First-principles data

When Cs2CuCl4 in Pnma is calculated with r2SCAN+D3, the magnetic moment is 0.1 μB/atom. Measurements on Cs2CuCl4 (tetragonal layered, I4/mmm) find a saturation moment per atom of 0.1557 μB (in the basal plane, 2 K, SQUID magnetization).
When B19 TiPd in Pmma is calculated with r2SCANh, the spin moment of Ti is 0.82 μB.
When Ag2In2GeSe6 in Cc, No. 9 is calculated with vdW-DF2, the formation energy is -0.4 eV/atom.
We ran rev-vdW-DF2 on Er2CdS4 spinel (remark: 4f levels left out) and found that its calculated band gap is 1.1 eV. When it is measured, the optical gap is 1.8 eV (spinel, approximate, optical absorption).
We ran r2SCANh on RbTbSe2 in R-3m, No. 166 (remark: 4f levels left out) and found that its calculated least direct gap is 3.61 eV.
When antimony selenide iodide (SbSeI) in Pnma, No. 62 is calculated with vdW-DF3-opt2, the calculated band gap is 1.2 eV. Experiment gives it a band gap of 1.61 eV (SbSI type).
We ran SCAN on zirconium trisulphide (ZrS3) in P2_1/m, No. 11 and found that its volume is 22 Å³/atom.
We ran vdW-DF3-opt2 on trizinc diarsenide (Zn3As2) in P4_2/nmc, No. 137 and found that its lattice constant a is 8.369 Å and its lattice constant c is 11.779 Å. As measured, it has a = 8.316, c = 11.76 Å (Zn3P2 type).
We ran optB86b-vdW on Ba4Ru3O10 in Cmce, No. 64 (remark: in its own antiferromagnetic order) and found that its magnetic moment is 0.0 μB/atom.
When Hg3Se2Br2 in C2/m is calculated with r2SCAN+rVV10, corrected for spin-orbit coupling, the calculated least direct gap is 1.81 eV. Measurements on it find a band gap of 2.22 eV (direct).
We ran SCAN on Li2In2GeS6 in Cc and found that its formation energy is -0.9 eV/atom.
When cadmium metasilicate (CdSiO3) in P2_1/c, No. 14 is calculated with DFT (PBEsol), the volume is 13 Å³/atom. As measured, CdSiO3 (P21/c) has a volume of 12.62 Å³/atom (293 K, diffraction).
When NaOsO3 in Pnma is calculated with HSEsol, the formation energy is -1.3 eV/atom.
When Bi2Hg3S2Cl8 in C2/m is calculated with revPBE, the formation energy is -0.7 eV/atom.
When FeSi2 in Cmce is calculated with B3LYP, the magnetic moment is 0.0 μB/atom.
We ran MS2 on CeRhAs in Pnma and found that its volume is 19 Å³/atom. In experiments on it, the volume is 19.92 Å³/atom (diffraction).
When platinum(IV) selenide (PtSe2) in P-3m1, No. 164 is calculated with r2SCAN0 (remark: it relaxed far from the starting structure), the volume is 24 Å³/atom. Measurements on it find a volume of 20.18 Å³/atom (diffraction).
We ran PET-OMat (a learned potential that was trained on PBE), at its own relaxed structure and not DFT's on δ-tantalum mononitride in Fm-3m, No. 225 and found that its volume is 11 Å³/atom. Measurements on TaN (P6/mmm) find a volume of 11.28 Å³/atom (diffraction).
We ran SCAN on Pb in Fm-3m and found that its elastic constant C33 is 53.0 GPa, its elastic constant C44 is 18.4 GPa and its elastic constant C66 is 18.4 GPa. As measured, Pb (Fm-3m) has a C44 of 14.9 GPa (single crystal, 298 K, adiabatic).
When scheelite hafnium germanate is calculated with r2SCAN+D4, the isotropic shear modulus is 106 GPa, the isotropic Young's modulus is 277 GPa, the isotropic Poisson's ratio is 0.309, the elastic constant C11 is 448 GPa, the elastic constant C12 is 185 GPa and the elastic constant C13 is 146 GPa.
When orthorhombic perovskite samarium ferrite is calculated with optB86b-vdW (remark: 4f levels left out), the calculated least direct gap is 0.53 eV. Measurements on it find an optical gap of 2.06 eV.
We ran revPBE+D3 on B1 rubidium bromide and found that its calculated band gap is 4.5 eV. In the lab, it shows a band gap of 7.4 eV (rocksalt).
When iron trigallide (FeGa3) in P4_2/mnm, No. 136 is calculated with HSE06+D3, the lattice constant a is 6.121 Å and the lattice constant c is 6.346 Å. When it is measured, a = 6.265, c = 6.559 Å (295 K, X-ray powder diffraction).
We ran BEEF-vdW on Na3VB6O13 in P2_12_12_1, No. 19 (remark: it relaxed far from the starting structure) and found that its lattice constant a is 7.773 Å, its lattice constant b is 10.348 Å and its lattice constant c is 12.845 Å. In experiments on it, a = 7.736, b = 10.188, c = 12.57 Å (273 K, diffraction, on the paper's own axes).